Simulation summary

Cs3BrI2 [I4/mmm], -2.25% biaxial strain in the (001) plane by r²SCAN → volume 53.8 Å³/atom
MoSTe [P63mc] by SCAN (remark: doubtful: it includes the strain energy of another functional's geometry) → formation energy -0.57 eV/atom
α-lead monoxide by HSE → calculated band gap 1.99 eV; vs experiment: band gap 1.9 eV (litharge (α, tetragonal))
GaBAsSb [R3m] by GGA-PBE → hole mass (harmonic mean over directions) 0.130 m_e, shear modulus (Hill average) 55.37 GPa, Young's modulus (Hill average) 133.0 GPa, elastic constant C11 155.4 GPa, elastic constant C12 35.45 GPa
In2GaPAs2 [Immm] by WC → density of states within about 0.2 eV of the Fermi level 0.533 states/eV per atom
fluorite-type PtSn2 by GGA-PBEsol → bulk modulus 106 GPa
alpha-GeSe [Pnma] by rVV10 → shear modulus (Hill average) 15.03 GPa, Young's modulus (Hill average) 38.40 GPa, Poisson's ratio (Hill average) 0.278
FeZn13 [C2/m], +1.5% biaxial strain in the (001) plane by r²SCAN → lattice constant a 10.77 Å, lattice constant b 7.566 Å, lattice constant c 4.951 Å, density 7.597 g/cm³, mean distance to the nearest neighbour 2.531 Å, shortest distance from Fe to its first shell of neighbours 2.476 Å; vs experiment: FeZn13 (C2/m): a = 10.862, b = 7.608, c = 5.061 Å (X-ray diffraction, on the paper's own axes); unstrained FeZn13 (monoclinic, C2/m): density 7.18 g/cm³